DFT results

Calculations on rhombohedral Na9Ag3BiNb3O16 [R3m] with r²SCAN yield a shear modulus of 32 GPa and a Young's modulus of elasticity of 84 GPa.
With HSE06, we obtain for monoclinic V2Mo2O11 [C2/m] a calculated E_gap of 1.80 eV.
With HSE06, we obtain for rhombohedral Ba3(AsO4)2 [R-3m] a calculated E_gap of 6.28 eV.
Calculations on tetragonal Mg4Se3S [I-42m] with r2SCAN+rVV10 yield an average volume per atom of 25.1 Å^3/atom.
With r²SCAN, we obtain for tetragonal Fe9B2As4 [I-42m] a ρ of 7.69 g/cm3, a cohesive energy Ec of 4.43 eV per atom and a density of states at the Fermi level of 0.565 per eV per atom.
With the RPA on formation and cohesion (on r2SCAN's orbitals), we obtain for trigonal Pt2In3 [P-3m1] (remark: from fcc In) a RPA-calculated E_form of -0.53 eV per atom.
With HSE06+D3, we obtain for monoclinic Cu2CdSnTeSe3 [Cm] a calculated E_gap of 0.75 eV.
Calculations on the (230) surface of LiZn2AlS4 [Pc] with r²SCAN yield a surface formation energy of 0.54 J/m2.
With band alignment (HSE06, as a correction to r2SCAN), we obtain for the (10-11) surface of Sr3V2O8 [R-3m] (remark: about 1.9 eV less on a face of like energy; the crystal distorts in a learned potential) an E_CBM − E_CBM(GaN) at the HSE06 level of 2.49 eV.
Calculations on tetragonal AgScHfSe4 (110) [P4_122] (slab: large) with the study of adsorption in HSE06 (starting from r2SCAN's structures) yield a NH3 adsorption energy (HSE06) of -1.23 eV.
Experimentally, TiO2 (phase not stated) has a band gap of 3.0 eV (298 K). With HSE06, we obtain for orthorhombic TiO2 [Pbca] a calculated E_gap of 3.69 eV.
With r²SCAN, we obtain for orthorhombic Zr5Al13Ge2 (100) [Immm] a surface formation energy of 1.68 J/m2.
With HSE06, we obtain for tetragonal Na4Ag2MnCl8 [P4/nmm] a calculated direct band gap of 3.68 eV.
With r²SCAN, we obtain for rhombohedral HfTaB4 [R-3m] an average volume per atom of 9.8 Å^3/atom.
With r2SCAN+U ΔSCF, scaled to measurement, we obtain for Gd2O3 [Ia-3] a predicted lowest Ce³⁺ 4f → 5d excitation energy of 2.41 eV.
With r2SCAN+rVV10, we obtain for monoclinic SrY2Te4 [P2/m] an average volume per atom of 36.4 Å^3/atom.
With r2SCAN+rVV10, we obtain for tetragonal La5ON4 [I4/m] a bulk modulus B0 of 136 GPa.
Experiment gives ZnTe (F-43m) a volume of 28.22 Å³/atom (diffraction). Calculations on ZnTe with r2SCAN+rVV10 yield an average volume per atom of 28.2 Å^3/atom.
Calculations on trigonal TaNbInC [P-3m1] with r²SCAN yield a ρ of 10.38 g/cm3, a cohesive energy Ec of 6.52 eV per atom and a density of states at the Fermi level of 0.688 per eV per atom.
With r²SCAN, we obtain for triclinic Li11RhMo6O24 (1-10) [P1] a surface formation energy of 0.46 J/m2.
With r2SCAN+rVV10, we obtain for rhombohedral HgSn13Se26 [R-3] an average volume per atom of 26.7 Å^3/atom.
With r²SCAN, we obtain for orthorhombic Ni7Pd2 [Immm] (remark: 75% if the elements aren't told apart) a Wulff area ratio A_{hkl}/A_total for the dominant form of 45 %.
Calculations on tetragonal Al2Zr2S2F7 [I4/mmm] with r²SCAN yield a ρ of 3.99 g/cm3, an energy above the convex hull of competing phases of 48 meV/atom, a cohesive energy Ec of 5.62 eV per atom and a density of states at the Fermi level of 0.20 per eV per atom.
Calculations on Gd4Lu2Al9SiO23N [C2] with r²SCAN yield a ρ of 6.23 g/cm3, an energy above the convex hull of competing phases of 17 meV/atom and a cohesive energy Ec of 6.72 eV per atom.